We ran BLYP on V3CN2 (C2/m, No. 12) and found that its N(E) within ~0.4 eV of EF is 0.752 states/eV per atom.
We ran DFT (LDA) on NbWS4 (P-6m2, No. 187) and found that its N(E) within ~0.2 eV of EF is 0.424 states/eV per atom.
We ran DFT (LDA) on Pb4S3Se (Cmmm, No. 65) (biaxially strained by -3% in the (001) plane) and found that its volume is 24.2 Å3/atom.
When a two-dimensional (2D) nanosheet of SnZr2TeS2Se3 is calculated with DFT-PBEsol, the average nearest-neighbor distance is 2.630 Å, the thickness t measured between outermost atomic centres is 3.550 Å, the unit cell dimension a is 3.694 Å, the cell length b is 19.74 Å and the ⟨dNN⟩ (Zr site, 6-fold coordination) is 2.692 Å.
We ran DFT-PBEsol on Pt8GeSi7 (Pm) (+3% biaxial strain in the (100) plane, other dimensions held) and found that its calculated electronic band gap is 0.00 eV.
When AlInN2 (P4/nmm) is calculated with DFT-PBE, the volume is 11.0 Å3/atom.
We ran DFT (LDA) on Mg3CdZn4O8 (Pm) (at 12 GPa) and found that its calculated Eg^dir is 1.507 eV.
We ran PBE+U on Na6Mn7O14 (R-3, No. 148) and found that its volume is 11.5 Å3/atom.
When Ta2O5 (Pmmn, No. 59) (uniaxial strain ε = +1.5% along [010]) is calculated with PET-OMAD-S (machine-learned potential) (remark: doubtful), the energy relative to the unstrained structure is 2.337 meV atom⁻¹ and the σ_uniaxial (tensile > 0) is 3.672 GPa.
When CrNbS4 (Cmmm, No. 65) (biaxially strained by -2.25% in the (001) plane) is calculated with PET-OMat-S (machine-learned potential), the volume is 18.8 Å3/atom.
When Au2Ta2P3Cl3 (Amm2, No. 38) is calculated with DFT (LDA), the calculated electronic band gap is 0.00 eV.
We ran PET-MAD-S 1.6 (machine-learned potential) on W2CrO9 (Cmmm, No. 65) and found that its volume is 14.2 Å3/atom.
When HfMo5CN5 (P3m1, No. 156) (biaxially strained by -0.75% in the (0001) plane) is calculated with PET-MAD-S 1.6 (machine-learned potential), the energy relative to the unstrained structure is 1.674 meV atom⁻¹ and the average in-plane normal stress (+ tensile, − compressive) is -3.481 GPa.
When Ti3AlC2 (P63/mmc) is measured, a = 3.079, c = 18.589 Å (polycrystal, Rietveld refinement) and the density is 4.2 g/cm³ (312 MAX phase). When Ti3AlC2 MAX phase is calculated with DFT-PBE, the unit cell dimension a is 3.078 Å, the lattice parameter c is 18.65 Å, the ρ is 4.222 g/cm³ and the average nearest-neighbor distance is 2.235 Å.
When In2GaAlP4 (P3m1, No. 156) is calculated with DFT-PBEsol, the volume is 22.8 Å3/atom.
When WSbCl (P-6m2, No. 187) is calculated with DFT-r2SCAN, the N(E) within ~0.2 eV of EF is 0.608 states/eV per atom.
When Sr2RuNbO6 (P4/mmm, No. 123) (biaxially strained by -3% in the (001) plane) is calculated with DFT-PBE, the volume is 12.4 Å3/atom.
We ran DFT-PBE on CuCo2Ge2 (Pmma, No. 51) (biaxially strained by +0.8% in the (100) plane) and found that its N(E) within ~0.2 eV of EF is 0.580 states/eV per atom, its spin polarization around the Fermi energy is -10.72 %, its highest spin magnetic moment among all atomic sites is 0.400 Bohr magnetons, its energy relative to the unstrained structure is 1.575 meV atom⁻¹ and its average in-plane normal stress (+ tensile, − compressive) is 2.442 GPa.
We ran EAM (force field) on Fe3Pt3Pd2Ni4 (Pmm2, No. 25) and found that its lowest q = 0 optical phonon frequency ν_opt (minus sign if imaginary) is 74.58 1/cm.
When CPb3 (P-4m2, No. 115) is calculated with SCAN (remark: doubtful), the mean magnitude of the group velocity on the Fermi surface is 5.899 10⁵ m/s.
When PbGeSiO6 (P2) (on the lattice of SnGeSiO6) is calculated with optB88-vdW (remark: doubtful), the mh* (harmonic average over directions) is 4.005 m_e.
We ran SCAN on TiVO4 (Cmmm, No. 65) (remark: doubtful: it includes the strain energy of another functional's geometry) and found that its energy difference ΔE with respect to the Pmn21 phase is -52.01 meV atom⁻¹.
We ran DFT-PBE on MoCr2Si6 (C222, No. 21) (biaxially strained by +1% in the (001) plane) (remark: doubtful: the gap is so narrow that the bands may be inverted) and found that its electron effective mass m* is 0.84 m_e.
When HfZr3O8 (I-42m, No. 121) is calculated with rVV10 (remark: doubtful), the mh* (harmonic average over directions) is 1.626 m_e.